DFT (PBEsol) predicts that LiLa2TaO6 (space group P21/c) (-1% biaxial strain in the (001) plane) has a strain-induced change in total energy of 1.524 meV/atom and a ⟨σ_∥⟩ (tension positive) of -1.720 GPa.

DFT (LDA) predicts that FeNiB₂ (space group I4̄m2) has a mean density of states in a window of roughly ±0.2 eV centred on E_F of 0.663 states/eV per atom, a spin polarization around the Fermi energy of -53.19 % and a largest atomic spin magnetic moment of 0.946 Bohr magnetons.

PET-OMat-S (machine-learned potential) gives MnFePt₂ (space group P4/mmm) a formation energy from the elements of -0.28 eV atom⁻¹.

DFT (PBEsol) gives thortveitite-type Ca₂As₂O₇ (remark: doubtful) a reciprocal of the direction-averaged inverse hole effective mass of 1.963 m_0.

DFT (PBEsol) gives Ru₄RhCo₃ (space group Pmm2) (under biaxial strain of -2% in the (001) plane) an a-axis lattice constant of 2.583 angstrom, a b-axis length of 4.032 angstrom, a c of 9.164 angstrom, a mass density of 11.90 g/cm³, a mean nearest-neighbour distance of 2.511 angstrom and a shortest Co–neighbor distance in the first coordination shell of 2.494 angstrom.

DFT (r2SCAN) gives NiCu (space group C2/m) (remark: doubtful) a mean density of states in a window of roughly ±0.2 eV centred on E_F of 1.031 states/eV per atom.

HSE06@PBE predicts that MgZrN₂ (space group Ima2) has a calculated minimum direct band gap of 1.201 eV.

DFT (PBE) predicts that ScGaAl2N4 (space group Cm) (+0.8% biaxial strain in the (010) plane) has a calculated minimum direct band gap of 3.106 eV.

DFT (r2SCAN) gives SiSe₂ (space group Pa3̄) a mean density of states in a window of roughly ±0.4 eV centred on E_F of 0.358 states/eV per atom.

DFT (PBE) predicts that Ta₂Se₅ (space group Cmmm) (under 1 GPa pressure) (remark: doubtful: the average over energy may be far from the value at the Fermi level itself, and can even change the other way) has a mean density of states in a window of roughly ±0.2 eV centred on E_F of 0.592 states/eV per atom.

DFT (PBEsol) gives Li₂CdSnS₄ (space group Pmn2₁) (under biaxial strain of +3.6% in the (001) plane) an ε_s of 8.5.

DFT (PBEsol) gives Cr₂AlAs (space group P2₁) ((100) in-plane biaxial strain of +3%, no out-of-plane cell relaxation) (remark: doubtful) a calculated E_gap of 0.00 eV.

DFT (r2SCAN) gives Mg₂HgIn₂Sn (space group Pm) a mean density of states in a window of roughly ±0.4 eV centred on E_F of 0.368 states/eV per atom.

rSCAN gives MgZn4O5 (space group Cm) (+1% biaxial strain in the (100) plane) a calculated E_gap of 1.59 eV. In experiments on Mg0.2Zn0.8O (wurtzite, P63mc), the band gap is 3.58 eV (film, 300 K, UV-Vis transmittance and reflectance).

DFT (LDA) predicts that ordered Hf₀.₂₅Ti₀.₇₅Si (space group Pmc2₁) has a mean density of states in a window of roughly ±0.4 eV centred on E_F of 0.401 states/eV per atom.

DFT (LDA) predicts that a nanosheet of NiBr₂ (in the unit cell of NiCl₂) has a net spin moment of 0.67 μB per atom.